At the DFT (r2SCAN) level, La3LuN2Se2F2 [Cm, monoclinic] shows a density of 6.356 g/cm³, a mean distance to the nearest neighbour of 2.475 Å, a lattice constant a of 13.73 Å, a lattice constant b of 3.978 Å, a lattice constant c of 9.839 Å and a β of the conventional cell of 127.5 °.
Experimentally, unstrained Ti (P63/mmc) has a volume of 17.64 Å³/atom (diffraction). At the TM level, alpha-Ti [P63/mmc, hexagonal] (-1.2% (10-10) biaxial strain) shows a volume of 16.9 Å³/atom.